Simulation summary

B2 ZrPd in Pm-3m, compare: structure / BEEF-vdW / formation energy in BEEF-vdW -0.555 eV per atom / spread of the formation energy over BEEF-vdW's ensemble 0.084 eV per atom / spread of the energy above the lower structure in its try's report 34 meV per atom / share of the ensemble in which it lies below the lower structure in its try's report 8 %; vs measured: ZrPd (Cm): formation enthalpy -122.6 kJ/mol (high-temperature mixing calorimetry at 1400 K)
orthorhombic ThAsPo2 in Cmcm, compare: mixture / BEEF-vdW / formation energy in BEEF-vdW -0.686 eV per atom / spread of the formation energy over BEEF-vdW's ensemble 0.119 eV per atom / spread of the energy above the mixture of its competing phases 47 meV per atom / share of the ensemble in which it lies below the mixture of its competing phases 5 %